[DFT (PBEsol)] AgCu2GaSe4 (space group I-42m): V/N = 21.9 Å³ per atom
[DFT (PBEsol)] Nb1 Rh1 V4 (space group #216), +3% [001] uniaxial strain: computed energy gap = 0.00 eV
[hybrid DFT (HSE06)] Ba2 O5 Sc2 (space group #55), at 8 gigapascals: ΔV/V_0 = -6.354 %
[TASK] Mg3VO4 (space group Cmmm): highest spin moment of any atom = 2.672 Bohr magnetons
[HSE06@PBE] orthorhombic beryllium silicon nitride, -1.6% [010] uniaxial strain: computed energy gap = 6.38 eV
[DFT (r2SCAN)] As4 La8 P1 Sb3 (space group #139), +4.5% [001] uniaxial strain: length of lattice vector a = 8.890 Å, unit cell dimension c = 13.22 Å, theoretical density = 5.745 g cm⁻³, mean NN distance = 3.120 Å, shortest P–X distance (X in the first shell) = 3.048 Å, first-shell P bond distance (max.) = 3.246 Å
[DFT (PBEsol)] Ta3Cr2 (space group I4/mmm): V/N = 15.0 Å³ per atom
[r2SCAN+rVV10] Mo3 Re1 Sn4 W4 (space group #38): V/N = 18.4 Å³ per atom
[hybrid DFT (HSE06)] Ni2 W1 Zn3 (space group #123): electronic density of states near the Fermi level (within about 0.2 eV) = 0.340 states/eV per atom
[DFT (PBEsol)] Ir5 Si3 (space group #65): heat of formation = -0.46 eV atom⁻¹
[SevenNet-0+D3(BJ) (machine-learned potential)] Ag2 Ba2 O2 Se2 Zn1 (space group #139) (remark: without LO-TO splitting): ω_max(Γ) = 361 cm-1
[vdW-DF-cx] B2 VRu (space group #221), at 12 gigapascals: V/N = 12.8 Å³ per atom [measured: VRu (Pm-3m) at ambient pressure: volume = 13.50 Å³/atom (diffraction)]
[hybrid DFT (HSE06)] GeC (germanium carbide) (space group #160): V/N = 11.9 Å³ per atom
[hybrid DFT (HSE06)] Ga3 Pt5 (space group #55): V/N = 14.8 Å³ per atom [measured: Ga3 Pt5 (Cmmm): volume = 14.74 Å³/atom (diffraction)]
[DFT (PBEsol)] HfSn2GeO8 (space group Cmmm): computed energy gap = 1.75 eV
[N12] C4H8N3O4As (space group #1), at 1 gigapascals: computed minimum vertical band gap = 3.503 eV
[DFT (r2SCAN)] Ge4 Ni7 (space group #44): heat of formation = -0.26 eV atom⁻¹
[DFT (r2SCAN)] Hf1 O10 V2 W1 (space group #75), at 2.5 gigapascals: length of lattice vector a = 6.680 Å, unit cell dimension c = 3.968 Å, theoretical density = 5.854 g cm⁻³, mean NN distance = 1.748 Å, shortest W–X distance (X in the first shell) = 1.757 Å, first-shell W bond distance (max.) = 1.907 Å
[DFT (PBEsol)] alpha-quartz germanium dioxide, uniaxial [1-100] strain of +1.5%, laterally clamped (remark: doubtful): orientationally averaged effective hole mass (harmonic average) = 5.314 m0
[DFT (r2SCAN)] Cd1 Ga2 Ir2 (space group #127), in the MgIr2Ga2 lattice: computed energy gap = 0.00 eV
[rev-vdW-DF2] Cu3 Pt4 W1 (space group #139) (remark: doubtful: it includes the strain energy of another functional's geometry): heat of formation = -0.18 eV atom⁻¹
[SevenNet-0+D3(BJ) (machine-learned potential)] La2Y3ScO9 (space group P3m1): V/N = 14.0 Å³ per atom
[hybrid DFT (HSE06)] NbCr2MnO8 (space group Cm) (remark: doubtful: it includes the strain energy of another functional's geometry): heat of formation = -2.10 eV atom⁻¹
[GLLB-SC] N (space group P63/mmc), -2% biaxial strain in the (0001) plane: computed energy gap = 11.09 eV [measured: N2 (Pa-3): optical gap = 8.5 eV (film, 6 K, VUV absorption)]
[hybrid DFT (HSE06)] YRhH6 (space group R-3m): heat of formation = -0.51 eV atom⁻¹
[mBEEF] Al1 O6 P1 Sc2 (space group #146), in the Sc2VAlO6 lattice: computed energy gap = 3.06 eV
[DFT (r2SCAN)] A15 Nb3Te: length of lattice vector a = 5.269 Å, theoretical density = 9.223 g cm⁻³, mean NN distance = 2.712 Å [measured: a = 5.261 Å]
[DFT (PBEsol)] Cu1 Ga2 S2 Sb1 (space group #119): shear modulus (VRH average) = 30.09 GPa, Young's modulus E in the Hill approximation = 78.81 GPa, elastic tensor component C11 = 117.5 GPa, elastic tensor component C12 = 35.71 GPa, elastic tensor component C13 = 55.96 GPa, elastic tensor component C33 = 91.46 GPa
[MACE-MPA-0 (machine-learned potential)] Hg3 Mg1 Se2 Te2 (space group #65): wavenumber of the lowest-lying optical phonon at the Brillouin zone centre (negative if imaginary) = -76.22 cm-1
[hybrid DFT (HSE06)] Cd1 Hg1 Se1 Te1 (space group #160): V/N = 32.3 Å³ per atom
[optB88-vdW] AlTaSe4 (space group P2/m): electronic density of states near the Fermi level (within about 0.2 eV) = 0.186 states/eV per atom
[hybrid DFT (HSE06)] 2H delafossite copper aluminum oxide: length of lattice vector a = 2.856 Å, unit cell dimension c = 11.31 Å, theoretical density = 5.095 g cm⁻³, mean NN distance = 1.877 Å, shortest Cu–X distance (X in the first shell) = 1.866 Å, first-shell Cu bond distance (max.) = 1.866 Å [measured: a = 2.863, c = 11.314 Å; CuAlO2 (rhombohedral, R-3m): density = 5.104 g/cm³ (X-ray)]